{"formula": "rhombohedral MgFeF6", "sg": "#148", "xc": "BLYP", "magnetic moment [μB per atom]": 0.38}
{"formula": "Hf3Zr2MnGaSb2", "sg": "Amm2", "case": "spins alternating (001) planes", "xc": "HSE03", "magnetic moment [μB per atom]": 0.00}
{"formula": "rhombohedral Ru3Co2Si5", "sg": "#166", "xc": "PBEsol", "magnetic moment [μB per atom]": 0.17}
{"formula": "orthorhombic Co3Ni7", "sg": "#38", "xc": "r²SCAN", "magnetic moment [μB per atom]": 1.04}
{"formula": "orthorhombic IrCo5Ag2", "sg": "#38", "case": "uniaxial strain ε = +1% along [001]", "xc": "HISS", "magnetic moment [μB per atom]": 1.35}
{"formula": "tetragonal GdRu2Si2", "sg": "#139", "experiment": "saturation moment per atom 1.4 μB (ThCr2Si2-type tetragonal, forced ferromagnetic, single crystal, 5 K, magnetization)", "xc": "r²SCAN", "magnetic moment [μB per atom]": 1.44}
{"formula": "L12 PtNi3", "sg": "#221", "case": "[110]–[001] shear strain: +1.2%", "experiment": "unstrained PtNi3 (Cu3Au type (L1_2), ordered, Pm-3m): saturation moment per atom 0.38 μB (annealed, ordered; extrapolated to 0 K)", "xc": "LDA", "magnetic moment [μB per atom]": 0.54}
{"formula": "trigonal AgCo4Ni3", "sg": "#156", "case": "(0001) plane strained biaxially by -0.75%", "xc": "BEEF-vdW", "magnetic moment [μB per atom]": 1.06}